Simulation summary

Fe₇Co (Cmmm), sheared by +3.6% between the [010] and [001] axes
functional: DFT-PBE
net moment: 2.30 μB per atom

CaZrO3 (P3m1), +2% biaxial strain in the (0001) plane, other dimensions held
functional: rigid-ion Morse (force field)
lowest optical phonon at the zone centre (negative if imaginary): 165.3 cm⁻¹

B4 MgO
functional: DFT-PBE
density: 2.744 g/cm³
mean distance to the nearest neighbour: 1.993 Å
lattice constant a: 3.317 Å
lattice constant c: 5.120 Å
shortest distance from Mg to another atom: 1.993 Å
experiment: MgO (periclase, Fm-3m): density = 3.56 g/cm³

TaVNi (Amm2)
functional: DFT-PBE
net moment: 0.00 μB per atom

BP (Fmm2)
functional: GFN1-xTB (tight binding)
volume: 16.0 Å³ per atom
experiment: BP (F-43m): volume = 11.68 Å³/atom (diffraction)

Sn₃GeSi₂N₈ (Pm)
functional: SevenNet-0 (machine-learned potential)
shear modulus (Hill average): 44.68 GPa
Young's modulus (Hill average): 120.9 GPa
Poisson's ratio (Hill average): 0.353
Vickers hardness (empirical estimate): 6.747 GPa
longitudinal speed of sound in a polycrystal: 6.272 km/s
transverse speed of sound in a polycrystal: 2.989 km/s

Ag2H2PCl (Pm), +0.5% biaxial strain in the (100) plane
functional: PBE+D3(BJ)
lattice constant a: 3.729 Å
lattice constant b: 4.610 Å
lattice constant c: 6.245 Å
density: 4.484 g/cm³
mean distance to the nearest neighbour: 1.680 Å
shortest distance from Cl to its first shell of neighbours: 1.400 Å

Bi₃SbTe₆ (R3m), +1% biaxial strain parallel to (0001)
functional: MACE-MPA-0+D3(BJ) (machine-learned potential)
energy relative to the unstrained cell: 1.115 meV/atom
mean in-plane stress, positive in tension: 0.528 GPa

RuBiFe₂O₆ (R3)
functional: DFT-PBEsol
remark: not the ground state
energy of formation: -1.08 eV per atom

RhAgCu₄ (Cm)
functional: DFT (LDA)
density of states within about 0.2 eV of the Fermi level: 0.498 states/eV per atom

Ta₅N₆ (P6₃/mcm), uniaxial strain ∥ [112̄0]: +1%
functional: DFT-PBE
mean transverse strain: -0.248 %

ZnO, -1.6% biaxial strain parallel to (0001)
functional: HSE06@PBE
calculated band gap: 2.57 eV
experiment: unstrained ZnO (P63mc): band gap = 3.44 eV (0 K, direct)

KYCu₂O₄ (Amm2)
functional: SevenNet-0 (machine-learned potential)
lowest optical phonon at the zone centre (negative if imaginary): -148.3 cm⁻¹

γ-TiH (P4₂/mmc), +2.4% biaxial strain parallel to (001)
functional: DFT-r2SCAN
remark: without LO-TO splitting
top optical phonon: 1415 cm⁻¹

WVTe₄, two-dimensional crystal, constrained to the WMoTe₄ lattice
functional: HSEsol
largest spin moment on one atom: 1.380 μB

nevskite (BiSe) (P-3m1)
functional: PET-OMAD-S (machine-learned potential)
remark: doubtful: it includes the strain energy of another functional's geometry
energy of formation: -0.32 eV per atom
experiment: formation enthalpy = -44 kJ/mol, or -0.228 eV/atom (298.15 K, solution calorimetry)

CrZr₂N₃ (I4/mmm)
functional: MACE-MPA-0 (machine-learned potential)
shear modulus (Hill average): 106.8 GPa
Young's modulus (Hill average): 277.8 GPa
elastic constant C11: 390.3 GPa
elastic constant C12: 168.6 GPa
elastic constant C13: 140.7 GPa
elastic constant C33: 405.5 GPa

Sn₄Ge₃Si₅ (Cm), at 2 GPa
functional: DFT-PBEsol
longest distance from Si to its first shell of neighbours: 2.612 Å
change in volume: -3.076 %

Pb2SbI (P3m1)
functional: DFT-PBE
lattice constant a: 4.663 Å
lattice constant c: 8.963 Å
density: 6.525 g/cm³
mean distance to the nearest neighbour: 3.194 Å

In₃Ga₃S₂Se₄ (Cm), uniaxial strain ∥ [100]: -2%
functional: rev-vdW-DF2
mean electron mass: 0.09 electron masses

Ag₂GaAlS₄ (I4̄), +2.4% equibiaxial strain in (001), other strain components zero
functional: DFT-PBEsol
energy relative to the unstrained cell: 11.24 meV/atom
mean in-plane stress, positive in tension: 3.408 GPa

tetragonal PbTiO₃
functional: DFT-HSE06
calculated smallest direct gap: 4.006 eV

Y₆ScInN₈ (P2/m)
functional: PET-MAD-S 1.6 (machine-learned potential)
volume: 14.0 Å³ per atom

delta1-MoN
functional: DFT-PBE
density: 8.954 g/cm³
mean distance to the nearest neighbour: 2.188 Å
lattice constant a: 2.873 Å
lattice constant c: 2.852 Å
mean distance from the Mo site to its 6 nearest neighbours: 2.188 Å
experiment: a = 2.87, c = 2.81 Å (Bh); MoN (phase not stated): density = 9180 kg/m³